SrMgGa4 (space group P-6m2)
functional: r²SCAN
volume: 21.2 Å^3/atom

C7H4I2Se (space group P21/m)
functional: r²SCAN+D3(BJ)
E_f: 0.18 eV atom⁻¹

In5AlP5Sb (space group P3m1)
functional: r²SCAN
a-axis lattice constant: 4.193 Å
c: 20.67 Å
density: 4.631 g/cm^3
mean nearest-neighbor separation: 2.531 Å

elpasolite Cs2NaYbF6
functional: mBEEF
m_e*: 0.48 m0

Ni2Pd4Cu3Sn3 (space group P3m1)
functional: r²SCAN
E_f: -0.21 eV atom⁻¹

Cd4Ag4Bi3Sb (space group I4mm)
functional: WC
DOS near E_F (about ±0.4 eV): 0.338 states/eV per atom

InAl5Sb6 (space group Pm)
functional: LDA
calculated E_g^dir: 0.898 eV

C6H8N2 (space group P21/c), under an applied pressure of 4.5 GPa
functional: DSH
calculated E_g^dir: 5.670 eV

ScCrB4 (space group Cmmm)
functional: OFR2
DOS near E_F (about ±0.4 eV): 0.238 states/eV per atom

LuNbSe4 (space group C2/c)
functional: SevenNet-0 (machine-learned potential)
incompressibility: 51 GPa

elpasolite Cs2KCrF6
functional: HSEsol
magnetic moment per atom: 0.30 μ_B/atom

CrCoPt2 (space group P4/mmm), (001) biaxial strain, ε = +3%
functional: r²SCAN
magnetic moment per atom: 1.38 μ_B/atom

Mn2Co3Si (space group Cmmm), (001) biaxial strain, ε = -3%
functional: GGA-PBEsol
a-axis lattice constant: 3.829 Å
b: 11.55 Å
c: 5.766 Å
density: 8.197 g/cm^3
mean nearest-neighbor separation: 2.371 Å
shortest Mn nearest-neighbour distance: 2.392 Å

Pd3Ni4 (space group Immm)
functional: GGA-PBEsol
DOS near E_F (about ±0.2 eV): 1.600 states/eV per atom
spin polarisation of the electronic states near the Fermi level: -78.83 %
largest local spin magnetic moment μ_spin: 0.767 Bohr magnetons

Sr2CoB2O6 (space group C2/m)
functional: TPSS
magnetic moment per atom: 0.27 μ_B/atom

Sc2AgZn (space group Cmcm)
functional: GGA-PBEsol
DOS near E_F (about ±0.2 eV): 0.855 states/eV per atom

Cu2AlGaTe4 (space group Pc)
functional: GAM
calculated E_g^dir: 0.458 eV
experiment: Cu2AlGaTe4 (alloy, I-42d): band gap 1.65 eV (film, optical absorption)

Ti4CoCu3 (space group I4mm), (001) biaxial strain, ε = -0.8%
functional: r²SCAN
volume: 13.8 Å^3/atom

InGaS3 (space group P61), under an applied pressure of 3 GPa
functional: r²SCAN
remark: doubtful: two programs disagree under PBEsol
hole eff. mass (directional harmonic avg.): 2.024 m0

YSc2GaN4 (space group Pmmm)
functional: PET-OMat-S (machine-learned potential)
volume: 12.0 Å^3/atom

GaB3N2P2, sheet
functional: GW (G₀W₀@r²SCAN)
calculated E_g^dir: 3.810 eV

C6H4N2O4 (space group P21/c), under an applied pressure of 3 GPa
functional: r²SCAN+D3(BJ)
calculated energy gap: 2.37 eV

Zn2SnGeAsSb3 (space group P1), under an applied pressure of 1 GPa
functional: GGA-PBEsol
volume: 27.5 Å^3/atom

CO2 (space group P42/mnm), under an applied pressure of 4 GPa
functional: HSE06+D3
volume: 11.8 Å^3/atom
experiment: CO2 (Pa-3) at ambient pressure: volume 14.82 Å³/atom (150 K, diffraction)

MgCd2Sn2Te5 (space group R-3m)
functional: LDA
DOS near E_F (about ±0.2 eV): 0.173 states/eV per atom

Fe2Al3 (space group P-3m1)
functional: LDA
remark: not the ground state
magnetic moment per atom: 0.41 μ_B/atom

Mg3La3RuPd2 (space group P-62m)
functional: PET-OMat-S (machine-learned potential)
remark: without LO-TO splitting
top zone-centre optical mode: 259 cm⁻¹

Ni6CuAgAl4 (space group I4/mmm)
functional: GGA-PBEsol
C33: 185.5 GPa
C44: 120.5 GPa
ν_VRH: 0.364
longitudinal sound velocity v_l (polycrystalline): 5.734 km/s
isotropic aggregate V_S: 2.652 km/s
θ_D from elastic constants: 390.0 K

Mg3Ga2O6 (space group R3m)
functional: r²SCAN+rVV10
E_f: -2.53 eV atom⁻¹

Mg2Co2Ga3 (space group C2/m)
functional: r²SCAN
density: 5.879 g/cm^3
mean nearest-neighbor separation: 2.447 Å
a-axis lattice constant: 9.361 Å
b: 3.733 Å
c: 6.634 Å
interaxial angle β in the conventional cell: 113.7 °

MgTaCo2 (space group Fm-3m)
functional: r²SCAN
C12: 118.5 GPa
C44: 110.3 GPa
largest local spin magnetic moment μ_spin: 0.850 Bohr magnetons
ν_VRH: 0.262
longitudinal sound velocity v_l (polycrystalline): 5.521 km/s
isotropic aggregate V_S: 3.135 km/s

delta-GaSe (space group P63mc), [1-100] axis strained uniaxially by +2.4%
functional: SOGGA11
calculated energy gap: 1.16 eV
experiment: GaSe (P63mc): band gap 3.5 eV (film, 1 layer, 77 K, scanning tunnelling spectroscopy)